First-principles data

Within PBEsol+DMFT, GaNi4Zr [No. 216] is found to have a long-time d-shell moment in the paramagnet (maximum over sites) of 0.081 μ_B, a largest instantaneous d-shell moment m_inst of 1.025 μ_B and an effective mass enhancement of 1.399.

Within PET-OMAD-S (machine-learned potential), ordered Ta1.5Nb0.5TiC3 [No. 156] is found to have an isotropic shear modulus μ (Hill approximation) of 158.9 GPa, an isotropic Young's modulus in the Voigt–Reuss–Hill (VRH) scheme of 399.1 GPa, a stiffness matrix element C11 of 474.6 GPa, a stiffness matrix element C12 of 152.0 GPa, a stiffness matrix element C13 of 189.2 GPa and a stiffness matrix element C33 of 436.3 GPa.

PtAl [P3m1] was studied in DFT-PBEsol, where its room-temperature resistivity equals 18.0 μΩ·cm. In the lab, PtAl (cubic chiral B20 (FeSi type), P213) shows a resistivity of 51 μΩ cm (single crystal, 300 K, electrical transport).

KZn2BO3Cl2 [R32] was studied in SevenNet-0 (machine-learned potential), where its formation energy equals -1.90 eV atom⁻¹.

PtTi2S2Se4 [No. 156] was studied in DFT-HSE06 (remark: doubtful: it includes the strain energy of another functional's geometry), where its formation energy equals -1.01 eV atom⁻¹.

Within DFT-r2SCAN, In3C2 [No. 166] is found to have a V/N of 16.1 Å³ per atom.

Cu2Ag2Sr3P4 [No. 164] was studied in DFT-r2SCAN (remark: without LO-TO splitting), where its highest-frequency Γ mode without LO–TO splitting equals 324 cm-1.

Within DFT-HSE06, In2Ti6C [No. 123] (remark: doubtful: it includes the strain energy of another functional's geometry) is found to have a formation energy of -0.40 eV atom⁻¹.

Within MACE-MPA-0 (machine-learned potential), Ge3C5 [No. 1] is found to have an isotropic shear modulus μ (Hill approximation) of 41.83 GPa, an isotropic Young's modulus in the Voigt–Reuss–Hill (VRH) scheme of 110.0 GPa, a Poisson's ratio νH in the Hill approximation of 0.315, a vL (polycrystal) of 5.649 km/s, a polycrystalline transverse sound velocity of 2.937 km/s and a Debye characteristic temperature from elastic data of 428.6 K.

Within B3LYP, AlZnAsSe [No. 160] (-1.5% biaxial strain in the (0001) plane) is found to have a calculated smallest valence-to-conduction band gap at the same k-point of 2.831 eV.

Within DFT-r2SCAN, AuPtLa2 [No. 166] is found to have a density of electronic states g(E) within roughly 0.2 eV on either side of the Fermi level of 0.600 states/eV per atom, a ⟨vF⟩ of 4.836 10⁵ m/s, a polarization-averaged intraband plasma energy of 4.311 eV, a ħω_p,ab of 4.297 eV, a c-axis Drude plasma frequency of 4.339 eV and a direction-averaged resistivity scaling figure of merit (ρ0λ) of 16.99 10⁻¹⁶ Ω m².

MoV2O8 [No. 35] (-2.25% uniaxial strain along [010]) was studied in DFT-PBEsol, where its strain energy equals 4.582 meV atom⁻¹ and its stress along the uniaxial loading direction (positive for tension) equals -4.712 GPa.

rock-salt magnesium telluride was studied in M06-SX, where its calculated band gap equals 1.29 eV. Experiment gives MgTe (phase not stated) a band gap of 3.6 eV.

Within PET-OMat-S (machine-learned potential), InMnCo2 [No. 225] is found to have a vL (polycrystal) of 4.993 km/s, a polycrystalline transverse sound velocity of 2.613 km/s and a Debye characteristic temperature from elastic data of 367.3 K.

Within PBEsol on HSE06 bands with spin–orbit coupling, ordered Mg0.75Zn0.25O [No. 47] is found to have an isotropic average of the electron mobility at room temperature of 243.2 cm2/V·s.

Within DFT-HSE06, L10 IrTa (+1% uniaxial strain along [100]) is found to have a density of electronic states g(E) within roughly 0.2 eV on either side of the Fermi level of 0.611 states/eV per atom, a ⟨vF⟩ of 7.382 10⁵ m/s, a strain energy of 1.059 meV atom⁻¹ and a stress along the uniaxial loading direction (positive for tension) of 3.242 GPa.

Within DFT-r2SCAN, B20 cobalt monosilicide [No. 198] (remark: without LO-TO splitting) is found to have a highest-frequency Γ mode without LO–TO splitting of 446 cm-1. Experiment gives it a highest zone-centre phonon of 420 cm⁻¹ (single crystal, infrared reflectivity).

Within DFT-HSE06, Au2AlCaBa [No. 119] is found to have a density of electronic states g(E) within roughly 0.2 eV on either side of the Fermi level of 0.501 states/eV per atom.

Rh3Cr [No. 221] was studied in rVV10, where its total magnetic moment per atom equals 0.32 μB/atom.

InRb3I4 [No. 65] was studied in SCAN (remark: doubtful: it includes the strain energy of another functional's geometry), where its formation energy equals -1.51 eV atom⁻¹.

Al8LaCa3 [No. 156] was studied in DFT-r2SCAN, where its mass density equals 3.050 g/cm³, its mean nearest-neighbor separation equals 2.969 Å, its cell length a equals 5.709 Å, its cell parameter along the c axis equals 9.162 Å and its average of the 16 shortest interatomic distances from the Ca site equals 3.361 Å.

Within DFT-r2SCAN, CuYAs [No. 194] is found to have a room-temperature resistivity of 38.4 μΩ·cm.

MoSi2C3 [No. 156] was studied in DFT-PBEsol, where its min. optical phonon freq. at Γ (imag. as negative) equals 119.1 cm-1.

RhSrGe3 [No. 107] (at 10 GPa) was studied in DFT-HSE06, where its calculated band gap equals 0.00 eV.

Within DFT-r2SCAN, ordered Zr0.5Ti0.5MoN2 [No. 47] is found to have a V/N of 10.4 Å³ per atom.

NbZnLaPbO6 [No. 146] was studied in SevenNet-0 (machine-learned potential), where its bulk modulus B0 equals 95 GPa.

GeAsSe [Pnna] (-1.5% biaxial strain in the (001) plane) was studied in DD-PBE0, where its calculated band gap equals 2.27 eV.

ordered Hg0.125Zn0.875Te [No. 156] was studied in DFT-HSE06, where its calculated band gap equals 1.40 eV.

cubic titanium disulphide was studied in PET-MAD-S 1.6+D3(BJ) (machine-learned potential) (remark: without LO-TO splitting), where its highest-frequency Γ mode without LO–TO splitting equals 395 cm-1.

Sn3TiS3Se5 [No. 156] (-0.8% uniaxial strain along [1-100]) was studied in HSE06+D3(BJ) (remark: doubtful: the cells may differ in a second way, such as a distortion that only some of them made, so their differences needn't come from the stated change), where its calculated smallest valence-to-conduction band gap at the same k-point equals 1.132 eV.

Within HSE12s, Ba2Br5 [No. 72] (-2.25% biaxial strain in the (001) plane, other dimensions held) is found to have a calculated band gap of 0.00 eV.

Within DFT-PBEsol, Cu2CdSiS4 [No. 31] is found to have a min. optical phonon freq. at Γ (imag. as negative) of 49.43 cm-1.